Computed values

[GGA-PBEsol] AgPd₂AuSn₂ in P3̄m1, No. 164, substitutional Zn on the Au site, 1 in every 6 substituted: lattice constant a = 4.645 Å, lattice constant c = 5.646 Å, mean distance from the doped site to its 14 nearest neighbours = 2.951 Å, change in volume per atom = -0.202 %
[r²SCAN+rVV10] ordered GaSe₀.₅S₀.₅ in C2/m, No. 12: calculated smallest direct gap = 1.646 eV
[GGA-PBE] TiAl3-type TaGa₃, (100) facet, slab thickness = 5.8 Å: mean distance to the nearest neighbour = 2.729 Å, distance between the film's outermost nuclei = 3.990 Å, shortest distance between two atoms = 2.605 Å
[HSE06@PBE] cubic indium phosphide in F4̄3m, No. 216, (110) facet, slab thickness = 8.3 Å: ionization energy = 5.62 eV; vs lab value: ionisation energy 5.85 eV ((110) face, photoemission)
[r2SCAN meta-GGA] chalcopyrite magnesium silicon phosphide: lattice constant a = 5.713 Å, lattice constant c = 10.18 Å, density = 2.285 g/cm³, mean distance to the nearest neighbour = 2.323 Å, mean distance from Si to its 4 nearest neighbours = 2.250 Å; vs lab value: a = 5.718 Å (chalcopyrite, 298 K), density 2.29 g/cm³ (chalcopyrite, from lattice constants)
[HSE06@PBE] ordered Sn₀.₅Ge₀.₅Se in P2₁/m, No. 11, 2D form, 1 monolayer (remark: doubtful): ionization energy = 4.51 eV
[r²SCAN+rVV10] HgZnSiSe₄ in I4̄, No. 82, neutral Hg vacancy, periodic cell with 35 atoms (remark: doubtful): net spin moment of the cell = 1.949 μB
[GGA-PBE] Zr₂TiC₃ in Immm, No. 71: energy of formation = -0.85 eV/atom
[GGA-PBE] ordered Ba₀.₇₅Sr₀.₂₅F₂ in Pm3̄m, No. 221: mean electron mass = 0.66 m_e
[GGA-PBE] HfAl in P-6m2, (11-20) surface, 9.2 Å film: work function = 3.23 eV
[SevenNet-0+D3(BJ) (machine-learned potential)] selenium in P3₁21, No. 152, I on a lattice site, 1 in every 27 substituted: substitution energy = -0.24 eV
[GGA-PBEsol] Co₃Ga in P6₃/mmc, No. 194, (0001) facet, slab thickness = 6.1 Å: work function = 4.93 eV
[GGA-PBEsol] YPtSn in F-43m: density of states within about 0.4 eV of the Fermi level = 0.925 states/eV per atom, shear modulus (Hill average) = 32.72 GPa, Young's modulus (Hill average) = 88.89 GPa, elastic constant C11 = 167.9 GPa, elastic constant C12 = 72.78 GPa, elastic constant C44 = 25.37 GPa
[GGA-PBEsol] Li₂LuBiS₄ in C2/m, No. 12 (remark: without LO-TO splitting): top optical phonon = 281 cm-1
[GGA-PBEsol] Sn3GeO8 in Immm, neutral Ge-on-Sn antisite (site 2 of 2), 24-atom cell, from the pure elements: defect formation energy = 0.41 eV
[WC] L10 NiCu, (110) facet, slab thickness = 3.5 Å: density of states within about 0.2 eV of the Fermi level = 1.772 states/eV per atom, spin polarisation near the Fermi level = -74.71 %, largest spin moment on one atom = 0.536 μB
[PBE+D3(BJ)] TaWSe₄ in Pmmn, No. 59: volume = 20.5 Å³/atom
[DFT-LDA] ordered AlSe₀.₅S₀.₅, substitutional Cd on the Al site (next to 1 Al and 3 S) in a sheet, 4.17% Cd-doped (remark: doubtful): electron affinity = 5.62 eV
[GGA-PBE] GaAl₅As₂P₄ in Cm, No. 8: density of states within about 0.4 eV of the Fermi level = 0.222 states/eV per atom
[HSE06@PBE] ordered AlAs₀.₅Sb₀.₅ in R3m, No. 160, (112̄0) facet, slab thickness = 4.2 Å: calculated smallest direct gap = 2.458 eV
[GFN1-xTB (tight binding)] SnPbSi2Ge4 in I-4: volume = 26.1 Å³/atom
[optB88-vdW] Pt₃In₇ in Im3̄m, No. 229 (remark: doubtful): density of states within about 0.4 eV of the Fermi level = 0.292 states/eV per atom
[AM05] TiCr2Mo3N6 in P-31m: net moment = 0.13 μB/atom
[vdW-DF-cx] germanium carbide in Imm2, No. 44, 2D form, layer count 2 (remark: doubtful): work function = 5.05 eV
[DFT-LDA] CoPtSi4 in R-3m (remark: doubtful: it includes the strain energy of another functional's geometry): energy of formation = -0.56 eV/atom
[GGA-PBEsol] InGaO₃ in R32, No. 155, substitutional Zn on the In site, 25% Zn-doped: lattice constant a = 5.232 Å, lattice constant c = 13.85 Å, mean distance from the doped site to its 6 nearest neighbours = 2.117 Å, change in volume per atom = -2.432 %
[GGA-PBEsol] GaAlNP in P3m1, No. 156, (112̄0) facet, slab thickness = 3.5 Å: surface energy = 0.47 J/m2
[PBE+D3(BJ)] epsilon-gallium selenide, neutral Ga vacancy (site 2 of 2), (0001)-oriented, in-plane biaxial strain of -0.75%, supercell size 32 atoms: mean outward shift of the defect site's first shell of neighbours = -0.469 Å, largest shift of a host atom = 0.900 Å
[GGA-PBE] ordered Ta₀.₅Nb₀.₅N in P6̄m2, No. 187, (112̄0) facet, slab thickness = 4.5 Å: work function = 4.09 eV
[PET-OMAD-S (machine-learned potential)] Li₃NbS₄ in P4̄3m, No. 215: energy of formation = -1.12 eV/atom
[GGA-PBEsol] Ti3Al in P63/mmc, (0001) surface, 11.5 Å film: mean distance to the nearest neighbour = 2.779 Å, distance between the film's outermost nuclei = 9.278 Å, shortest distance between two atoms = 2.761 Å
[HSE06@PBE] WMoSe₂Te₂ in P3m1, No. 156, substitutional S on the Te site (next to 3 W), 1 in every 8 substituted: calculated widest gap near the Fermi level = 0.952 eV, calculated gap between filled and empty levels = 0.952 eV